Q: What does HSE06@PBE give for tetragonal Ga₂Te₅ [I4/m]?
A: The calculated min. direct gap is 1.577 eV.
Experiment gives Ga2Te5 (I4/m) a smallest direct gap of 1.36 eV (film, optical absorption corrected for scattering).

Task: estimate the HSE06@PBE result for monoclinic MgBeS₄ [P2₁/c].
Answer: calculated min. direct gap 3.162 eV